formula	space group	system	observed	functional	remark	result
Be2Re	-	slab model of the (10-10) surface, thickness ~11 Å, Ga replacing the outermost Be atoms	-	DFT-PBEsol	-	density of states N(E) averaged over approximately EF ± 0.2 eV 0.436 states/eV per atom
Li2TiTeO6	#146	Li-site Na (Na_Li) (3-fold site), on 1 of 8 sublattice sites	undoped Li2TiTeO6 (Pnn2): band gap 3.67 eV	M06-SX	-	calculated largest spacing between adjacent energy levels near the Fermi level 4.617 eV; calculated electronic gap between occupied and empty levels 4.617 eV
RaPdO3	#186	Pd-site Ag (Ag_Pd), on 1 of 6 sublattice sites	-	DFT-PBEsol	doubtful: the cell isn't fully relaxed	energy of substitution 2.6 eV
Ta2WB2	-	slab model of the (100) surface, around 12 Å in thickness, indices relative to the ordered structure's axes	-	HSE12s	-	calculated bandgap energy 0.0 eV
Pd7Cu2	#12	-	-	DFT-HSE06	-	density of states N(E) averaged over approximately EF ± 0.4 eV 0.694 states/eV per atom
Zr4AlGe7	#5	-	-	DFT (LDA)	-	density of states N(E) averaged over approximately EF ± 0.4 eV 0.237 states/eV per atom
Cd2InAl3O8	#8	Cd-site Ag (Ag_Cd) (site 2 of 2), on 1 of 4 sublattice sites	-	DFT (LDA)	-	net spin magnetization integrated over the cell 1 Bohr magnetons; highest spin magnetic moment among all atomic sites 0.320 Bohr magnetons
Rh8Pt	-	slab model of the (110) surface, t_film ≈ 11 Å, surface ∥ parent {100}_cubic, outermost Rh → Au	-	EV93	-	E_vac − EF 4.5 eV
mullite-type Bi2Al4O9	-	Bi-site Zn (Zn_Bi), on 1 of 4 sublattice sites	-	WC	doubtful: it includes the strain energy of another functional's geometry	energy of substitution 1.7 eV
La4AgZn2Al	#166	(10-10) slab, 7.6 Å thick layer	-	DFT-PBEsol	-	calculated bandgap energy 0.0 eV
KNaTl2O2	#8	-	-	SCAN+rVV10	-	calculated largest spacing between adjacent energy levels near the Fermi level 1.180 eV; calculated electronic gap between occupied and empty levels 1.180 eV
SrCaCu4O4	#119	-	-	B3LYP	-	calculated bandgap energy 3.5 eV
Y4Cu4O4SeS3	I4mm	-	-	r2SCAN+rVV10	doubtful: it includes the strain energy of another functional's geometry	heat of formation -2.3 eV/atom
ordered La2Br2.5Cl0.5	#12	neutral Br vacancy (V_Br) (site 2 of 3), 30-atom simulation cell, with respect to the elemental phases	-	DFT (LDA)	doubtful: it includes the strain energy of another functional's geometry	defect formation enthalpy ΔHf 4.5 eV
Pb4Cd2TeSSe4	#5	-	-	MS-PBEl	-	heat of formation -0.4 eV/atom
AgCu8In3	#156	neutral In vacancy (V_In) (next to 12 Cu and 4 In), supercell size: 36 atoms	-	BEEF-vdW	-	density of states N(E) averaged over approximately EF ± 0.4 eV 0.343 states/eV per atom
Zr2Al2Si2C5	#166	neutral Si antisite on the Zr site (Si_Zr), 33-atom simulation cell, with respect to the elemental phases	-	DFT-PBEsol	-	defect formation enthalpy ΔHf 3.7 eV
La3RuSn	#11	-	-	HISS	-	calculated bandgap energy 0.0 eV
Ba2SrSn2Sb4	#12	(0 1 0) slab, 5.3 Å thick layer	-	r2SCAN+rVV10	-	γ_surf 0.5 J/m2
GaAl3B2P6	#5	P-site Te (Te_P) (next to 2 Al and 2 B), on 1 of 18 sublattice sites	-	optB86b-vdW	doubtful: it includes the strain energy of another functional's geometry	energy of substitution 1.6 eV
Mo2N3	#8	neutral N self-interstitial (N_i), supercell size: 30 atoms	-	DFT-r2SCAN	-	calculated electronic gap between occupied and empty levels 0.000 eV
Ti5Ta	#189	(10-10) slab, 17.4 Å thick layer	-	r2SCAN-L	-	E_vac − EF 3.2 eV
InAl3As3Sb	C2	neutral As vacancy (next to 2 Al and 2 In), 48-atom cell	-	TM	-	calculated largest spacing between adjacent energy levels near the Fermi level 0.271 eV; calculated electronic gap between occupied and empty levels 0.000 eV
SrPd3Au2	P6/mmm	Ba substituting for Sr, 1 in 6	-	DFT-r2SCAN	-	density of states N(E) averaged over approximately EF ± 0.4 eV 0.536 states/eV per atom
ZrVTe4	#10	two-dimensional (2D) nanosheet, 2-layer stack	-	DFT (LDA)	-	net magnetization 0.2 Bohr magnetons per atom
ScTi2Ru3	P4/mmm	neutral Sc vacancy, 54-atom cell, from the pure elements	-	r2SCAN+SOC	doubtful: it includes the strain energy of another functional's geometry	defect formation enthalpy ΔHf 4.5 eV
CdRh2O4	#141	-	-	DFT (LDA)	-	calculated largest spacing between adjacent energy levels near the Fermi level 0.669 eV; calculated electronic gap between occupied and empty levels 0.669 eV
Mo7Cr	R-3m	Cu substituting for Cr, 1 in 4	-	DFT-PBEsol	doubtful	energy of substitution 0.7 eV
HfP2O6F2	#164	-	-	rev-vdW-DF2	-	average volume per atom 14 Å^3/atom
V15Al	Pm-3m	neutral V vacancy (site 3 of 4), 32-atom cell, Al-rich	-	AM05	doubtful: it includes the strain energy of another functional's geometry	defect formation enthalpy ΔHf 3.0 eV
BaRuPF	#129	-	-	vdW-DF-C09	-	calculated bandgap energy 0.0 eV
MgLaGa2Al	#119	(1 0 0) slab, 6.5 Å thick layer	-	DFT-PBEsol	-	γ_surf 1.3 J/m2